A nanosheet of Nb₂Te₃Se (constrained to the Hf₂Te₃Se lattice) was studied in HSEsol, where its theoretical E_g equals 0.00 eV. FeSi-type ruthenium monosilicide (space group P2₁3) ((001) biaxial strain, ε = +0.75%) was studied in PBE0 (remark: doubtful: the step to a band edge, which was taken from another method's bands, may not hold here), where its theoretical E_g equals 1.34 eV. When unstrained RuSi (P213) is measured, the band gap is 0.26 eV (electrical transport). cubic zirconium nitride (-2.4% uniaxial strain parallel to [110]) was studied in DFT (r2SCAN), where its theoretical E_g equals 0.00 eV. Experiment gives unstrained ZrN (NaCl type, Fm-3m) a band gap of 0 eV (a metal, no gap). vanadium pentoxide (space group Cmmm) (constrained to the Ta₂O₅ lattice) was studied in DFT-PBEsol, where its theoretical E_g equals 0.00 eV. When unstrained V2O5 (Pmmn) is measured, the band gap is 2.23 eV. Within DFT-PBE, SnGe (tin germanide) (space group Imm2) ((001) biaxial strain, ε = +1%) is found to have a theoretical E_g of 0.00 eV. sodium bismuth titanate (space group P4mm) (2 GPa) was studied in GLLB-SC, where its theoretical E_g equals 4.09 eV. Experimentally, Na0.5Bi0.5TiO3 (alloy, R3c) at ambient pressure has an optical gap of 3.03 eV (ceramic, direct-gap Tauc plot, UV-visible Tauc plot). Within HSE03, Cu₂InAlO₄ (copper indium aluminum oxide) (space group P3̄m1) ((0001) biaxial strain, ε = +1.6%) is found to have a theoretical E_g of 1.81 eV. CdHgZn₂S₄ (cadmium mercury zinc sulfide) (space group P3m1) ((101̄0) biaxial strain, ε = -1%) was studied in DFT-PBEsol, where its theoretical E_g equals 0.74 eV. Ge₂ScSbTe₅ (space group R3m) was studied in rev-vdW-DF2 (remark: doubtful: the gap is so narrow that the bands may be crossed or inverted), where its theoretical E_g equals 0.14 eV. Within HSE06@PBE, GaN₅O₁₄ (space group I4̄) ((001) biaxial strain, ε = +4.5%) is found to have a theoretical E_g of 3.74 eV. wurtzite CdS (space group P63mc) was studied in DFT (r2SCAN), where its theoretical E_g equals 1.62 eV. In the lab, CdS (P63mc) shows a band gap of 2.45 eV (298 K). SiGe5 (space group I-4m2) was studied in WC, where its theoretical E_g equals 0.29 eV. LaYLu₂O₆ (lanthanum yttrium lutetium oxide) (space group P4/mmm) was studied in hybrid DFT (HSE06), where its theoretical E_g equals 2.97 eV. In2AlAsSb2 (space group P3m1) (-0.8% biaxial strain in the (0001) plane) was studied in DFT-PBE, where its theoretical E_g equals 0.00 eV. Within vdW-DF-cx, β-brass (CuZn) (space group Pm-3m) (-1.2% biaxial strain in the (110) plane) is found to have a theoretical E_g of 0.00 eV. In the lab, unstrained CuZn (Pm-3m) shows a band gap of 0 eV (metallic, no gap). Within GW (G0W0 from PBEsol), Pt3ZnO6 (space group Cmmm) is found to have a theoretical E_g of 0.97 eV.